Simulation summary

MgB<sub>4</sub> (magnesium tetraboride) in Pnma, no. 62 was studied in r²SCAN+rVV10, where its bulk modulus K equals 166 GPa. Within r²SCAN, CuS2 in P-3 is found to have a cell volume per atom of 22 A^3/atom. Experimentally, CuS2 (P21) has a volume of 15.50 Å³/atom (293 K, diffraction). RbAg2F5 in Cmmm was studied in r²SCAN, where its E<sub>form</sub> equals -1.7 eV/atom. V<sub>3</sub>B<sub>2</sub>S<sub>2</sub> in P-3m1, no. 164 was studied in GGA-PBE, where its modulus of elasticity in shear equals 158 GPa and its modulus of elasticity in tension equals 376 GPa. LiNiAsO<sub>4</sub> in Cmcm, no. 63 was studied in r²SCAN+U, where its maximum local magnetic moment equals 1.72 Bohr magnetons, its magnetization equals 0.00 T and its lowest energy among non-FM spin configurations, referenced to FM equals -7 meV per magnetic atom. Within r²SCAN+rVV10, Na<sub>2</sub>S<sub>3</sub> (sodium trisulfide) in Cmc2<sub>1</sub>, no. 36 is found to have a bulk modulus K of 29 GPa. Within r²SCAN, BaAgO<sub>2</sub> in Cmcm, no. 63 is found to have a relative mass loss Δm/m<sub>0</sub> for the first O<sub>2</sub> release step of 2.9 %. Within BEEF-vdW, ZrTi<sub>2</sub>B<sub>2</sub>C in Cmmm, no. 65 (compare: mixture) is found to have a DFT formation energy E<sub>form</sub> (BEEF-vdW) of -0.829 eV/atom, a Bayesian error estimate for the energy of formation (BEEF-vdW) of 0.102 eV/atom, a spread in the energy relative to the mixture of competing phases of 13 meV atom⁻¹ and a fraction of the ensemble in which it is lower in energy than the mixture of competing phases of 0.0 %.